TlAuVCl6 in P1 was studied in DFT-HSE06, where its computed band gap equals 1.68 eV.

Within DFT-HSE06, monoclinic NiMn₂I₆ in C2/m, No. 12 is found to have a computed band gap of 2.26 eV.

Within DFT-HSE06, spinel ZnFe₂O₄ in Fd3̄m, No. 227 is found to have a computed band gap of 2.84 eV. In experiments on it, the band gap is 1.9 eV (approximate value).

Within DFT-HSE06, In2CrF4 in P2/m is found to have a computed band gap of 0.00 eV.

Au4InBi in F-43m was studied in DFT-HSE06, where its computed band gap equals 0.00 eV.

monoclinic C₇H₁₈N₂O₆ in P2₁, No. 4 was studied in DFT-HSE06, where its computed band gap equals 5.43 eV.

rhombohedral SnP₂S₆ in R3, No. 146 was studied in DFT-HSE06, where its computed band gap equals 2.16 eV. In the lab, it shows a band gap of 2.3 eV (layered rhombohedral R3, single crystal, UV-Vis-NIR transmission).

C15H14O2S in P-1 was studied in r2SCAN+rVV10, where its computed band gap equals 2.06 eV.

cubic Ru₂CrSn in Fm3̄m, No. 225 was studied in DFT-HSE06, where its computed band gap equals 0.20 eV.

rhombohedral NiSnO₃ in R3c, No. 161 was studied in DFT-HSE06, where its computed band gap equals 2.94 eV.

monoclinic C₇H₇ClN₄ in P2₁/c, No. 14 was studied in DFT-HSE06, where its computed band gap equals 5.20 eV.

Within r2SCAN+U, hexagonal NpCl₃ in P6₃/m, No. 176 is found to have a computed band gap of 2.62 eV.

Within DFT-HSE06, SrSc2Te4 in Cmcm is found to have a computed band gap of 0.72 eV.

Within DFT-r2SCAN, hexagonal La₆RhAl₂ in P6̄2m, No. 189 is found to have a computed band gap of 0.00 eV.

Within DFT-HSE06, trigonal SrSn₂Se₃ in P3̄m1, No. 164 is found to have a computed band gap of 0.79 eV.

Within DFT-r2SCAN, orthorhombic MgCu₁₄Si in Amm2, No. 38 is found to have a computed band gap of 0.00 eV.

Within DFT-HSE06, Rb5CuCl6 in C2/m is found to have a computed band gap of 4.18 eV.

Within DFT-HSE06, tetragonal BiIn₃Te₂ in I4/mmm, No. 139 is found to have a computed band gap of 0.00 eV.

monoclinic GaTaBr₆ in C2/m, No. 12 was studied in DFT-HSE06, where its computed band gap equals 1.22 eV.

monoclinic Hf₂Ga₂Al₃ in C2/m, No. 12 was studied in DFT-r2SCAN, where its computed band gap equals 0.00 eV.

orthorhombic Ba₂Sn₃Sb₆ in Pnma, No. 62 was studied in DFT-HSE06, where its computed band gap equals 0.30 eV.

Within r2SCAN+rVV10, trigonal Cs₃KNa₂Bi₂ in P3m1, No. 156 is found to have a computed band gap of 0.43 eV.

Ba4Zn2Ga in R-3m was studied in DFT-r2SCAN, where its computed band gap equals 0.00 eV.

Within DFT-HSE06, HfSn(PO4)2 in C2/m is found to have a computed band gap of 5.12 eV.